Simulation summary

revPBE run on cristobalite-type BPO4 finished: calculated smallest direct gap = 7.39 eV
r²SCAN with spin-orbit coupling run on Cd3Cs2Te4 (Ibam), cell and ions relaxed in r2SCAN+rVV10 finished: calculated smallest direct gap = 2.01 eV; vs measured: band gap = 2.45 eV (single crystal, direct, undoped)
optB86b-vdW run on HgCl (I4/mmm) finished: calculated smallest direct gap = 2.98 eV
an optimally tuned hybrid with spin-orbit coupling run on wurtzite GaN (P63mc), on the r2SCAN structure finished: calculated smallest direct gap = 3.48 eV; vs measured: band gap = 3.5 eV (wurtzite, 300 K)
r²SCAN0 run on InYBa2Te5 (Cmc2_1) finished: calculated smallest direct gap = 2.35 eV; vs measured: band gap = 1.36 eV (powder, diffuse reflectance)
mTASK run on Rh2O3 (R-3c), on the r2SCAN structure finished: calculated smallest direct gap = 1.37 eV; vs measured: Rh2O3 (III, Pbca): band gap = 1.2 eV
r²SCAN run on tetragonal KN3 finished: calculated smallest direct gap = 4.68 eV
PBE0 run on zinc-blende AlAs (F-43m) finished: calculated smallest direct gap = 3.49 eV; vs measured: smallest direct gap = 3.02 eV (300 K)
r²SCAN0 run on β-UO3 finished: calculated smallest direct gap = 4.35 eV; vs measured: band gap = 2.17 eV (experimental value quoted from Idriss)
PBE run on SnBaS2 (P2_1/c) finished: calculated smallest direct gap = 1.69 eV; vs measured: band gap = 2.4 eV (monoclinic)
PBE run on Zn2PN3 (Cmc21) finished: calculated smallest direct gap = 3.22 eV
HISS run on EuKPSe4 (P2_1/m), cell and ions relaxed in r2SCAN+rVV10 finished: calculated smallest direct gap = 2.20 eV; vs measured: optical gap = 1.88 eV (at an unstated temperature)
PBE0 run on ScGdO3 (Pnma) finished: calculated smallest direct gap = 6.98 eV
DD-RSH-CAM run on Nd2Te3 (Pnma), cell and ions relaxed in r2SCAN+rVV10 (remark: 4f levels left out) finished: calculated smallest direct gap = 0.34 eV; vs measured: Nd2Te3 (Th3P4 type, I-43d): band gap = 0.6 eV
BEEF-vdW run on AlCaSiN3 (Cc) finished: calculated smallest direct gap = 3.54 eV; vs measured: AlCaSiN3 (orthorhombic, Cmc21): band gap = 4.91 eV
evGW0 run on YLF (YLiF4), based on the r2SCAN crystal structure finished: calculated smallest direct gap = 13.07 eV; vs measured: band gap = 10.3 eV (scheelite, single crystal)